* RbBe2(BO3)F2 (space group R32): HSE06 volume 12.8 Å3/atom; vs experiment: volume = 12.53 Å³/atom (293 K, diffraction)